DFT results

Formula  Symmetry  Case  experiment  Method  Remark  Calculated smallest valence-to-conduction band gap at the same k-point [eV]
InHgAsS3  Cc  +1.5% biaxial strain in the (001) plane, other dimensions held  -  HSE06@PBE  -  1.696
orthorhombic HInO₂  Pmn2₁  -  optical gap 3.7 eV (at an unstated temperature, by diffuse reflectance, on a powder)  PBE0@PBE  -  3.953
orthorhombic GeSi₉  Imm2  -  -  GLLB-SC  -  1.168
Ga5AlP5As  Cm  -0.5% biaxial strain in the (001) plane  -  HSE06@PBE  -  1.607
hexagonal PbTe  P6₃/mmc  -  PbTe (rocksalt, Fm-3m): smallest direct gap 0.32 eV (300 K, direct)  B3PW91  doubtful: the step to a band edge, which was taken from another method's bands, may not hold here  0.977
tetragonal LiAlH₄  I4₁/a  under uniaxial strain of +2% in the [001] direction, other dimensions fixed  -  HSE06@PBE  -  4.896
orthorhombic AlB₅N₆  Amm2  pressure: 2 GPa  -  PBE0@PBE  -  5.423
rhombohedral Mg₂SnGeO₆  R3  -  -  HSE06@PBE  -  4.705
beta-BiI  -  under uniaxial strain of +1.5% in the [100] direction, other dimensions fixed  unstrained BiI (C2/m): band gap 0.09 eV (ARPES)  r2SCAN+D3(BJ)  -  1.036
cubic GaAl₃N₄  P4̄3m  -2% biaxial strain parallel to (001)  Al0.75Ga0.25N (alloy, wurtzite, P63mc): band gap 5.25 eV (film, 300 K, deep-UV photoluminescence)  GW (G₀W₀@PBE)  -  4.601
monoclinic HfZrO₄  P2₁/m  biaxially strained by +2.4% in the (010) plane, cell otherwise fixed  -  mBJ  -  5.272
Sr2ZnMoO6  Fm-3m  -1% uniaxial strain along [001]  -  DFT-LDA  -  2.208
monoclinic SiGe₅N₈  Pm  +2% biaxial strain parallel to (001)  -  HSE06@PBE  -  3.317
monoclinic AgH₄GaO₄  P2/m  pressure: 2 GPa  -  r2SCAN+D3(BJ)  -  1.571
trigonal Tl₂As₂SnS₆  P3̄  -  band gap 1.68 eV (powder, diffuse reflectance)  HSE06@PBE  -  1.876
Cd4SeTe3  P3m1  +1% biaxial strain in the (0001) plane  -  GGA-PBEsol  -  0.345
Sc3GaN4  Cmmm  -  -  GW (G₀W₀@PBE)  -  1.460
orthorhombic BaPb₂Zr₃O₉  Amm2  under uniaxial strain of +3% in the [100] direction, other dimensions fixed  -  HSE06@PBE  -  4.405
tetragonal BaPbHf₂S₆  P4/mmm  in the unit cell of BaPbTi₂S₆  -  GGA-PBEsol  -  0.555
RbNaPb2Cl6  P4/mmm  at 6 GPa  -  PBE+D3  -  2.083
tetragonal BiOCl  P4/nmm  -  smallest direct gap 3.5 eV (298 K, optical absorption)  GW (G₀W₀@PBE)  -  3.760
orthorhombic Li₈SiGeO₈  Amm2  -  -  PBEsol0  -  6.977
rhombohedral SnCN₂  R3̄m  -  -  HSE06@PBE  -  2.262
orthorhombic CdZn₃Se₄  Pmm2  +3.6% biaxial strain parallel to (100)  CdZn3Se4 (alloy, F-43m): band gap 2.46 eV (film, 15 K, photoluminescence)  GGA-PBE  -  0.503